Stillinger-Weber (force field) run on wurtzite ZnS (P63mc), +1.5% uniaxial strain along [1-100] finished: V/N = 20 Å3/atom [experiment: unstrained ZnS (P63mc): volume = 19.81 Å³/atom (diffraction)]
DFT-PBEsol run on Eu2Ag2Al (Immm) (remark: without LO-TO splitting) finished: ω_max(Γ) = 257 1/cm
r2SCAN+SOC run on Na2Rh (No. 225), at 4 GPa finished: net spin moment = 0.0 μ_B/atom
GW (G0W0 from r2SCAN) run on CdAs2O6 (P-31m) finished: calculated bandgap = 4.6 eV